Calculated properties

1. V₆GaSn [Pm3̄], without spin polarization: PBEsol density of states within about 0.2 eV of the Fermi energy 1.772 states/eV per atom, energy difference E − E_FM (reference initialized as FM) 3.10 meV per V atom
2. Fe₂S₃ (ferric sulfide) [R3̄c], -3% [0001] uniaxial strain: r2SCAN (remark: doubtful) density of states within about 0.2 eV of the Fermi energy 0.183 states/eV per atom
3. HfNb₂N₃ [P3̄m1]: LDA density of states within about 0.2 eV of the Fermi energy 0.408 states/eV per atom
4. ZrSnTe4, sheet, +1.6% uniaxial strain along a shortest lattice vector: PBE density of states within about 0.2 eV of the Fermi energy 0.315 states/eV per atom, energy difference ΔE with respect to the unstrained lattice 1.516 meV atom⁻¹, σ_2D (uniaxial, tensile positive) 0.648 N/m
5. NbMoRh₆ [P6̄m2]: r2SCAN+rVV10 density of states within about 0.2 eV of the Fermi energy 0.686 states/eV per atom
6. Ag₇In₃ [C2]: PBE density of states within about 0.2 eV of the Fermi energy 0.265 states/eV per atom
7. Na6CS [Pmmm]: PBE+D3 density of states within about 0.2 eV of the Fermi energy 0.304 states/eV per atom
8. Fe₂Co₃Pt [Cmmm]: PBE density of states within about 0.2 eV of the Fermi energy 0.821 states/eV per atom, spin polarization near the Fermi level -65.23 %, maximum local spin moment 2.756 Bohr magnetons
9. IrZrP₂ [P4/nmm]: PBEsol density of states within about 0.2 eV of the Fermi energy 0.420 states/eV per atom
10. Nd₂CuO₄ (neodymium cuprate) [I4/mmm], ε_biax = +1.5% in the (001) plane: r2SCAN density of states within about 0.2 eV of the Fermi energy 1.237 states/eV per atom, spin polarization near the Fermi level 93.17 %, maximum local spin moment 2.831 Bohr magnetons, energy difference ΔE with respect to the unstrained lattice 7.195 meV atom⁻¹, mean in-plane stress (negative in compression) 5.709 GPa [experiment: unstrained Nd2CuO4 (I4/mmm): ordered moment = 1.3 μB (for Nd, 0.4 K, neutron diffraction)]
11. Pt₃NiTe₄ [R3m]: PBE density of states within about 0.2 eV of the Fermi energy 0.496 states/eV per atom
12. MgSiPAs [R3m], under biaxial strain of +3% in the (0001) plane, other dimensions fixed: PBEsol density of states within about 0.2 eV of the Fermi energy 0.347 states/eV per atom, mean Fermi velocity ⟨v_F⟩ 3.007 10⁵ m/s, mean in-plane stress (negative in compression) 3.140 GPa
13. CoMn [R3̄m], [112̄0], [0001] shear strain component = +1.2%: revPBE density of states within about 0.2 eV of the Fermi energy 1.534 states/eV per atom, mean Fermi velocity ⟨v_F⟩ 3.017 10⁵ m/s, spin polarization near the Fermi level 5.63 %, maximum local spin moment 0.624 Bohr magnetons, energy difference ΔE with respect to the unstrained lattice 1.039 meV atom⁻¹, shear component of the stress tensor 1.653 GPa
14. ordered Zr₀.₅Ti₀.₅N [P3̄m1], fixed ZrMoN₂ cell: LDA (VWN) density of states within about 0.2 eV of the Fermi energy 0.545 states/eV per atom
15. VMoN₂ [P3̄m1]: r2SCAN density of states within about 0.2 eV of the Fermi energy 0.479 states/eV per atom, mean Fermi velocity ⟨v_F⟩ 4.912 10⁵ m/s
16. Ni3Sb [Pmmn]: LDA density of states within about 0.2 eV of the Fermi energy 0.780 states/eV per atom
17. ScAu₂P₂As [P6̄m2]: PBE+D3(BJ) density of states within about 0.2 eV of the Fermi energy 0.287 states/eV per atom
18. MnFe3Pt2Co2 [Pmmm]: PBEsol density of states within about 0.2 eV of the Fermi energy 0.950 states/eV per atom, spin polarization near the Fermi level -21.96 %, maximum local spin moment 2.985 Bohr magnetons
19. Fe2P [P-62m], no spin: PBEsol density of states within about 0.2 eV of the Fermi energy 1.517 states/eV per atom, energy relative to the ferromagnetically initialized state 62.61 meV per Fe atom
20. TiTaC2 [P4/mmm]: PBEsol density of states within about 0.2 eV of the Fermi energy 0.295 states/eV per atom, mean Fermi velocity ⟨v_F⟩ 6.871 10⁵ m/s
21. Zr₂OsCu [P4/mmm], +1.6% [110] uniaxial strain: PBE (remark: doubtful: the differences between the cells may be largely numerical noise or rounding) density of states within about 0.2 eV of the Fermi energy 0.811 states/eV per atom, mean Fermi velocity ⟨v_F⟩ 3.226 10⁵ m/s
22. Ti₃Pd₃GeSi₂ [P6̄2m], ε_biax = -1.2% in the (0001) plane: PBEsol density of states within about 0.2 eV of the Fermi energy 0.544 states/eV per atom, energy difference ΔE with respect to the unstrained lattice 3.827 meV atom⁻¹, mean in-plane stress (negative in compression) -3.025 GPa
23. YGa₃ [Pm3̄m], at a pressure of 10 GPa: r2SCAN+SOC density of states within about 0.2 eV of the Fermi energy 0.356 states/eV per atom, mean Fermi velocity ⟨v_F⟩ 8.310 10⁵ m/s
24. Nb₂CN [R3̄m]: r2SCAN+rVV10 density of states within about 0.2 eV of the Fermi energy 0.285 states/eV per atom, mean Fermi velocity ⟨v_F⟩ 7.608 10⁵ m/s